With a learned potential, on a structure that the potential relaxed and DFT didn't, we obtain for TaWCo4B2 in P21/m a V_MLIP (MLIP-relaxed geometry, not DFT-relaxed) of 10.38 Å³/atom, a ΔEf with both energy and relaxation from an ML potential instead of DFT of -0.352 eV/atom and an energy relative to competing phases from a machine-learning potential, on a geometry optimized with the potential but not with DFT of 24 meV per atom. Experiment gives Mg3P2 (Ia-3) a formation enthalpy of -464.42 kJ/mol (298 K). Experiment gives Mg3P2 (Pn-3m) a volume of 20.75 Å³/atom (diffraction). Calculations on Mg3P2 in R-3c with a learned potential, on a structure that the potential relaxed and DFT didn't yield a V_MLIP (MLIP-relaxed geometry, not DFT-relaxed) of 20.49 Å³/atom, a ΔEf with both energy and relaxation from an ML potential instead of DFT of -0.749 eV/atom and an energy relative to competing phases from a machine-learning potential, on a geometry optimized with the potential but not with DFT of 67 meV per atom. With a learned potential, on a structure that the potential relaxed and DFT didn't, we obtain for SrNi2O4 in Pmmn a V_MLIP (MLIP-relaxed geometry, not DFT-relaxed) of 11.87 Å³/atom, a ΔEf with both energy and relaxation from an ML potential instead of DFT of -1.671 eV/atom and an energy relative to competing phases from a machine-learning potential, on a geometry optimized with the potential but not with DFT of 73 meV per atom. Calculations on CaNi in I4₁/a with a learned potential, on a structure that the potential relaxed and DFT didn't yield a V_MLIP (MLIP-relaxed geometry, not DFT-relaxed) of 21.16 Å³/atom, a ΔEf with both energy and relaxation from an ML potential instead of DFT of -0.023 eV/atom and an energy relative to competing phases from a machine-learning potential, on a geometry optimized with the potential but not with DFT of 88 meV per atom. With a learned potential, on a structure that the potential relaxed and DFT didn't, we obtain for Zn2SnSi2O7 in Pmn21 a V_MLIP (MLIP-relaxed geometry, not DFT-relaxed) of 13.15 Å³/atom, a ΔEf with both energy and relaxation from an ML potential instead of DFT of -2.417 eV/atom and an energy relative to competing phases from a machine-learning potential, on a geometry optimized with the potential but not with DFT of 53 meV per atom. Calculations on Cs₂TiO₃ (cesium metatitanate) in Cmce with a learned potential, on a structure that the potential relaxed and DFT didn't yield a V_MLIP (MLIP-relaxed geometry, not DFT-relaxed) of 22.01 Å³/atom, a ΔEf with both energy and relaxation from an ML potential instead of DFT of -2.618 eV/atom and an energy relative to competing phases from a machine-learning potential, on a geometry optimized with the potential but not with DFT of -28 meV per atom. Calculations on Ni₂ZnAs₂ in P6₃mc with a learned potential, on a structure that the potential relaxed and DFT didn't yield a V_MLIP (MLIP-relaxed geometry, not DFT-relaxed) of 14.52 Å³/atom, a ΔEf with both energy and relaxation from an ML potential instead of DFT of -0.264 eV/atom and an energy relative to competing phases from a machine-learning potential, on a geometry optimized with the potential but not with DFT of 55 meV per atom. With a learned potential, on a structure that the potential relaxed and DFT didn't, we obtain for Sc2FeNi4BeB2 in P4/mbm a V_MLIP (MLIP-relaxed geometry, not DFT-relaxed) of 10.89 Å³/atom, a ΔEf with both energy and relaxation from an ML potential instead of DFT of -0.443 eV/atom and an energy relative to competing phases from a machine-learning potential, on a geometry optimized with the potential but not with DFT of 102 meV per atom.